DFT results

WC gives tetragonal RuTiSr₂O₆ [P4/mbm, #127] ((001) biaxial strain, ε = -1%) a magnetization M of 0.12 μB/atom.

optB86b-vdW gives Cr3B4 [Immm] (+1.5% biaxial strain in the (100) plane) a DOS near E_F (about ±0.2 eV) of 0.670 states/eV per atom, an energy relative to the unstrained structure of 7.026 meV/atom and an average in-plane stress (σ_xx + σ_yy)/2 (tensile > 0) of 9.501 GPa.

PET-OMAD-S (machine-learned potential) predicts that InGaAlP3 [P3m1] has an elastic stiffness coefficient c44 of 31.54 GPa, a polycrystalline Poisson's ratio ν (Hill average) of 0.288, a Vickers hardness (empirical model) of 5.512 GPa, a polycrystalline longitudinal sound velocity of 5.649 km/s, a transverse wave speed c_T in a polycrystalline solid of 3.083 km/s and a Debye temperature from elastic constants of 365.7 K.

DFT-LDA gives spinel Sn₃N₄ (P = 6 GPa) an average volume per atom of 12.4 Å³/atom.

DFT (PBEsol) predicts that tetragonal Pt₃FeCo₄ [I4/mmm, #139] has an average volume per atom of 12.5 Å³/atom.

SevenNet-0 (machine-learned potential) gives monoclinic HfO₂ a Voigt–Reuss–Hill shear modulus of 90.47 GPa, a Young's modulus (Voigt–Reuss–Hill average) of 230.2 GPa, an energy relative to the Pca21 phase of -24.77 meV/atom, a polycrystalline Poisson's ratio ν (Hill average) of 0.272, a polycrystalline longitudinal sound velocity of 5.372 km/s and a transverse wave speed c_T in a polycrystalline solid of 3.005 km/s. Measurements on it find a shear modulus of 109.2 GPa (powder, sonic resonance at room temperature) and a Young's modulus of 240 GPa (monoclinic, 298 K). Measurements on HfO2 (phase not stated) find a Poisson's ratio of 0.2.

rev-vdW-DF2 predicts that monoclinic W₂NbCN₂ [Cm, #8] has an average volume per atom of 10.5 Å³/atom.

PET-OMat-S (machine-learned potential) predicts that SnSiWO6 [R3] (+0.5% uniaxial strain along [0001]) has an average volume per atom of 13.5 Å³/atom.

DFT (r2SCAN) predicts that HfSiC2 [R3m] has a wavenumber of the lowest-lying optical phonon at the Brillouin zone centre (negative if imaginary) of 140.6 1/cm, an average high-frequency dielectric constant of 10.53 and a directionally averaged long-wavelength refractive index of 3.245.

mBJ predicts that rhombohedral ZnSe [R3m, #160] (with the lattice vectors of ZnS) has an electron effective mass m* of 0.20 m_e. Experiment gives unstrained ZnSe (phase not stated) an electron mass of 0.17 m_e (300 K, zincblende and wurtzite not distinguished).

DFT (PBE) predicts that trigonal Zn₃SnO₄ [P3m1, #156] has an enthalpy of formation of -1.27 eV/atom.

DFT (PBE) predicts that trigonal AlIr [P3m1, #156] ((0001) biaxial strain, ε = -2%) has an ε_⊥ (normal to the (0001) plane) of 1.266 %.

r²SCAN+D3(BJ) gives alpha-AgF2 [Pbca] (+3% biaxial strain in the (001) plane, other dimensions held) a DOS near E_F (about ±0.4 eV) of 0.448 states/eV per atom, an energy relative to the unstrained structure of 10.86 meV/atom and an average in-plane stress (σ_xx + σ_yy)/2 (tensile > 0) of 4.625 GPa.

SevenNet-0 (machine-learned potential) predicts that orthorhombic GeC₂O₆ [C222, #21] has an average volume per atom of 10.7 Å³/atom.

RPBE gives TiBiAl2O6 [R3] (+4.5% shear strain between [11-20] and [1-100]) a magnetization M of 0.10 μB/atom.

PBE+D3(BJ) predicts that trigonal WVS₃Se [P3m1, #156] has a mass density of 6.484 g/cc, a ⟨d_NN⟩ of 2.397 Å, a unit-cell edge length a of 3.182 Å, a lattice constant c of 11.97 Å and an average of the 6 shortest interatomic distances from the V site of 2.352 Å.

DFT (PBEsol) predicts that monoclinic AlGaInSb₃ [Cc, #9] has a calculated energy gap of 0.34 eV.

DFT (PBE) predicts that tetragonal CuCa₂SbO₄ [P4/mmm, #123] has an average volume per atom of 14.0 Å³/atom.

revPBE predicts that Sr3HfSnO7 [I4mm] (+2.25% biaxial strain in the (001) plane, other dimensions held) has a calculated minimum direct band gap of 3.129 eV.

SevenNet-l3i5 (machine-learned potential) gives tetragonal TiSnPbSrO₆ [I4̄, #82] (remark: without LO-TO splitting) a top zone-centre optical mode of 742 1/cm.

hybrid DFT (HSE06) predicts that SnO2 [R32] has a calculated minimum direct band gap of 3.720 eV. Experiment gives SnO2 (P42/mnm) a band gap of 3.7 eV (n-type).

DFT (PBE) gives orthorhombic AlW₂N₃ [Immm, #71] (P = 8 GPa) a calculated energy gap of 0.00 eV.

DFT (PBEsol) predicts that orthorhombic Ti₃HfSe₅O₃ [Pmm2, #25] (P = 9 GPa) has a first-shell Hf bond distance (max.) of 1.975 Å and a ΔV/V_0 of -8.496 %.

PBE0@PBE gives CuAu-ordered Ga₂AsP [P4̄m2, #115] a calculated energy gap of 2.26 eV. In experiments on Ga2AsP (alloy, F-43m), the band gap is 2.0 eV (300 K).

DFT (r2SCAN) gives orthorhombic NiCo₂Si₆ [Immm, #71] a DOS near E_F (about ±0.2 eV) of 0.228 states/eV per atom.

HSE06@PBE gives monoclinic Sn₂Ge₂SeTe₃ [Cm, #8] (uniaxial strain ∥ [001]: +0.75%) a calculated minimum direct band gap of 0.731 eV.

MEAM (force field) gives hcp Fe [P6₃/mmc, #194] an average volume per atom of 11.8 Å³/atom. In the lab, Fe (Im-3m) shows a volume of 11.76 Å³/atom (298 K, diffraction).

PBE+U gives monoclinic CrAuF₄ [P2₁/m, #11] a magnetization M of 0.50 μB/atom.

PET-OMat-S (machine-learned potential) gives Ge4SnSe5 [I4/mmm] an average volume per atom of 24.1 Å³/atom.

DFT (PBEsol) gives PbMgSSe [Pmm2] an average volume per atom of 24.9 Å³/atom.

DFT (PBEsol) gives SrPbTi2O6 [P4/mmm] (on the lattice of SrPbSn2O6) a calculated energy gap of 1.67 eV. In experiments on Pb0.5Sr0.5TiO3 (alloy), the optical gap is 3.55 eV (film).

PBE0@PBE predicts that trigonal Zn₂CdMgS₄ [P3m1, #156] (uniaxial strain ∥ [112̄0]: -1.5%) has a calculated minimum direct band gap of 3.274 eV.